1. beta-cesium chloride, -2% biaxial strain parallel to (001): PBEsol+SOC cell volume per atom 39.4 Å3/atom; vs measured: unstrained CsCl (Fm-3m): volume 43.24 Å³/atom (diffraction)
2. Mn6TeSe5 [R32]: MACE-MPA-0 (machine-learned potential) cell volume per atom 20.7 Å3/atom
3. HfZr2MoC2N2 [Cm]: r²SCAN cell volume per atom 12.4 Å3/atom
4. manganese metagermanate ilmenite, +1.6% biaxial strain parallel to (0001): PET-OMat-S (machine-learned potential) cell volume per atom 11.2 Å3/atom; vs measured: unstrained MnGeO3 (Pbca): volume 12.20 Å³/atom (diffraction)
5. Hf3CoPd2Si3 [P21/m]: GGA-PBE cell volume per atom 15.7 Å3/atom
6. Hf3ZrO8 [Amm2], -0.8% biaxial strain in the (100) plane: PET-OMAD-S+D3(BJ) (machine-learned potential) cell volume per atom 10.6 Å3/atom
7. beta1-trinickel silicide: CHGNet 0.3.0 (machine-learned potential) cell volume per atom 10.7 Å3/atom
8. Er2Fe17C3 [R-3m]: GGA-PBE cell volume per atom 12.1 Å3/atom
9. MgZnO2 [P-4m2], -0.8% biaxial strain in the (110) plane: PBE+D3(BJ) cell volume per atom 11.9 Å3/atom
10. HgCd2BeSe4 [Pm]: PET-OMAD-S (machine-learned potential) cell volume per atom 25.0 Å3/atom
11. ordered SnS0.5SeTe0.5 [P3m1]: rev-vdW-DF2 cell volume per atom 26.7 Å3/atom
12. Ti5C2N3 [R-3m], -2% biaxial strain in the (0001) plane: GFN1-xTB (tight binding) cell volume per atom 9.2 Å3/atom